First-principles data

monoclinic Sn₈PdAgNi₄ (C2/m) by r2SCAN+rVV10 => average volume per atom 19.2 A^3/atom
(010) monoclinic Zn₂PbCs₂S₄ surface (C2/m), thickness t = 4.0 Å by PBEsol => surface energy σ 0.30 J/m²
monoclinic Pt₃Si by SCAN+rVV10 => average DOS within approximately ±0.4 eV of the Fermi level 0.328 states/eV per atom
RuS (P4/nmm), sheet, 2 layers by rVV10 => energy of cleavage 0.53 J/m²
(110) cubic AgNiMg₂ surface (Fm3̄m), thickness t = 4.5 Å by r2SCAN => average DOS within approximately ±0.2 eV of the Fermi level 0.554 states/eV per atom
orthorhombic InScTe₃ (Cmc2₁) by rVV10 => directional harmonic mean hole mass ⟨1/m_h*⟩⁻¹ 0.345 mₑ, Voigt–Reuss–Hill shear modulus 12.92 GPa, E_Hill 33.40 GPa, Voigt-Reuss-Hill Poisson ratio ν_VRH 0.292
Be2Zn4SSe5 (P3m1), neutral S-on-Se antisite (site 5 of 5), 48-atom cell, from the pure elements by AM05 (remark: doubtful: it includes the strain energy of another functional's geometry) => energy of formation -0.02 eV
monoclinic ordered Al₀.₅Ga₁.₅GeO₅ (Cm) by LDA (remark: doubtful: it includes the strain energy of another functional's geometry) => ΔH_f -2.23 eV per atom
HfRhSi (Pnma), (010) surface, 7.8 Å film by PBEsol => computed bandgap 0.00 eV
SnSi7Ge8 (P3m1), Bi substituting for Si (site 1 of 3), 7.14% Bi by HSE06 => computed E_LUMO − E_HOMO 0.000 eV
AuGaS2 (Cc) by HSE06 => cell parameter a 8.623 angstrom, b-axis length 8.730 angstrom, c lattice constant 6.362 angstrom, calculated density 6.065 g/cm^3, ⟨d_NN⟩ 2.299 angstrom, lattice parameter β (conventional cell) 130.8 deg
YInI6 (C2) by HSE06+D3 => computed smallest direct gap 2.671 eV
hexagonal Al₂Pt₄ScY (P6̄m2), Al_Y×, vs. pure elements, 32 atoms/cell by HSE06 (remark: doubtful: it includes the strain energy of another functional's geometry) => energy of formation 1.64 eV
monoclinic MoZrTi₂Te₈ (P2/m), two-dimensional structure, 2 layers thick by r2SCAN (remark: not the ground state) => average DOS within approximately ±0.2 eV of the Fermi level 0.323 states/eV per atom, largest single-site spin moment (m_max) 1.883 μ_B
(100) tetragonal HgCd₂S₂Te surface (I4̄m2), thickness t = 4.3 Å by HSE06 => ⟨d_NN⟩ 2.516 angstrom, film thickness measured between the outermost atomic centers 4.793 angstrom, shortest nearest-neighbor distance 2.453 angstrom
(100) orthorhombic Pd₅Rh surface (Cmmm), thickness t = 7.7 Å by r2SCAN => E_vac − E_F 5.10 eV
LiOH (Ama2) by SevenNet-l3i5 (machine-learned potential) => average volume per atom 8.1 A^3/atom [measured: LiOH (P4/nmm): volume = 9.08 Å³/atom (diffraction)]
Sn3Ge3Cl16 (P1) by rVV10 (remark: doubtful) => electron band mass 3.53 mₑ
rhombohedral MoW₄Ta₃ (R3), V_Mo×, vs. pure elements, 32 atoms/cell by r2SCAN => energy of formation 3.68 eV
rhombohedral TaAu₃Se₃S (R3m) by WC => computed bandgap 0.27 eV
Mo4S2Se5Te (Pm), Nb substituting for Mo (next to 2 S, 3 Se and 1 Te), 1 in 16 by GAM (remark: doubtful: it includes the strain energy of another functional's geometry) => ΔE_sub -0.28 eV
orthorhombic NiPtCo₄ (Pmm2) by r2SCAN => ΔH_f -0.04 eV per atom
trigonal ZrHfCTe (P3̄m1), V_C× (next to 6 Zr), vs. pure elements, 32 atoms/cell by optB88-vdW (remark: doubtful: it includes the strain energy of another functional's geometry) => energy of formation 3.28 eV
rutile SnO2 (P42/mnm), Ir substituting for Sn, 1 in 8 by r2SCAN+D3(BJ)-ATM => total spin moment m_s of the cell 1 μ_B, largest single-site spin moment (m_max) 0.561 μ_B